Computed values

When TlCa2IO6 (R3, rhombohedral) is calculated with RS-DDH, the theoretical band gap is 4.55 eV.

We ran HSE12+SOC on GaIn2P2As (Cm, monoclinic) (with the lattice vectors of In2GaP2Sb) and found that its theoretical band gap is 0.90 eV.

Measurements on CdO (Fm-3m) find an optical gap of 2.29 eV (polycrystal, direct, Burstein-shifted, electron concentration 0.9 to 1.6e20 cm-3, photocurrent quantum yield spectra). When wurtzite cadmium oxide (P63mc, hexagonal) (Cmc2₁ starting structure) is calculated with HSE06 hybrid DFT, the theoretical band gap is 1.12 eV.

We ran GLLB-SC on Sn2MgO5 (Cmcm, orthorhombic) and found that its theoretical band gap is 4.21 eV.

We ran r2SCAN meta-GGA on Ca2NCl (calcium nitride chloride) (R-3m, rhombohedral) and found that its theoretical band gap is 2.71 eV.

When Cd2Zn2SeS3 (P1, triclinic) is calculated with DD-r2SCANH, the theoretical band gap is 2.58 eV.

We ran r2SCAN meta-GGA on AlIn2PdPt2Ti3 (Amm2, orthorhombic) and found that its theoretical band gap is 0.00 eV.

We ran GLLB-SC on InGaAl4P6 (P3m1) (-2% biaxial strain in the (0001) plane) and found that its theoretical band gap is 1.69 eV.

In the lab, unstrained Lu2Si2O7 (C2/m) shows an optical gap of 7.15 eV (10 K, exciton peak in synchrotron VUV luminescence excitation). We ran DFT (PBEsol) on C-type lutetium pyrosilicate ((100)-plane biaxial strain: +3%, cell clamped out of plane) and found that its theoretical band gap is 4.44 eV.

We ran r2SCAN+D3(BJ) on In2CdTe2Se2 (C2, monoclinic) and found that its theoretical band gap is 1.22 eV.

We ran DFT (PBEsol) on AlHf2N MAX phase and found that its theoretical band gap is 0.00 eV.

We ran DD-r2SCANH on TlHGeF6 (P1, triclinic) (with the lattice vectors of TlHSnF6) and found that its theoretical band gap is 9.10 eV.

When Ga4Cd3ZnMg4 (P-43m, cubic) is calculated with DFT-LDA, the theoretical band gap is 0.00 eV.

When CoIrNb (P63/mmc, hexagonal) (uniaxial strain ε = +1.2% along [11-20]) is calculated with HSE06 hybrid DFT, the theoretical band gap is 0.00 eV.

We ran B3LYP on Pb2MgSSe2 (P3m1, trigonal) (remark: doubtful: this method may have relaxed the cell to another structure than the given one) and found that its theoretical band gap is 1.58 eV.

We ran HSE06 hybrid DFT on KGeO6I (P312, trigonal) and found that its theoretical band gap is 4.79 eV.